monoclinic ScBiN2 [C2/m, monoclinic] (using the YScN2 cell parameters) was studied in revPBE, where its theoretical energy gap equals 0.34 eV.
Within GGA-PBE, orthorhombic TiCaO3 [Amm2, orthorhombic] is found to have a volume per atom of 12.0 A^3/atom. Experiment gives TiCaO3 (Pnma) a volume of 11.17 Å³/atom (298 K, diffraction).
Within GGA-PBEsol, rhombohedral Si3C [R3m, rhombohedral] (uniaxially strained by -3% along [0001]) is found to have a lattice constant c of 17.51 Å.
monoclinic ordered HgS0.5Te0.5 [Cm, monoclinic] was studied in GGA-PBE, where its volume per atom equals 31.7 A^3/atom.
rhombohedral Sn2ZnCdO6 [R3, rhombohedral] (ε_biax = +2% in the (10-10) plane) was studied in GGA-PBEsol, where its lattice constant c equals 14.71 Å, its ρ equals 6.801 g cm⁻³, its average nearest-neighbour interatomic distance equals 2.066 Å, its minimum distance from Sn to its nearest neighbors equals 2.039 Å, its first-shell Sn bond distance (max.) equals 2.159 Å and its (10-10) out-of-plane strain equals -1.679 %.
delta′-NbN [P6_3/mmc, hexagonal] (starting from the NiAs-type structure) was studied in BLYP, where its mean density of states in a window of roughly ±0.2 eV centred on EF equals 0.340 states/eV per atom, its average vF equals 4.211 10⁵ m/s and its E − E_rocksalt equals -49.76 meV atom⁻¹.
cubic perovskite TiBaO3 (starting from the Pm-3m structure) was studied in GGA-PBEsol, where its E_f equals -3.22 eV atom⁻¹. Measurements on TiBaO3 (α) find a formation enthalpy of -1651.8 kJ/mol (298 K).
Within LDA, orthorhombic Zn3SeTe2 [Imm2, orthorhombic] is found to have a mh* (harmonic average over directions) of 0.194 m_e, a polycrystalline shear modulus in the Voigt-Reuss-Hill approximation of 23.90 GPa, a VRH Young's modulus of 62.76 GPa, a polycrystalline Poisson's ratio ν (Hill average) of 0.313 and a longitudinal sound velocity vl (polycrystalline) of 3.942 km/s.
Within GGA-PBE, trigonal ordered Mg0.5Zn0.5O [P3m1, trigonal] (P3m1-type order, 12% pairs of dissimilar atoms) is found to have a ρ of 4.119 g cm⁻³, an average nearest-neighbour interatomic distance of 1.995 Å, a unit-cell parameter a of 3.298 Å and a lattice constant c of 20.83 Å.
Within GGA-PBEsol, HfGeSi [Fdd2] is found to have a volume per atom of 16.6 A^3/atom.
defect chalcopyrite Ga2ZnSe4 was studied in r²SCAN, where its volume per atom equals 24.2 A^3/atom.
TaInS2 [P-6m2] was studied in r²SCAN+rVV10, where its volume per atom equals 20.6 A^3/atom.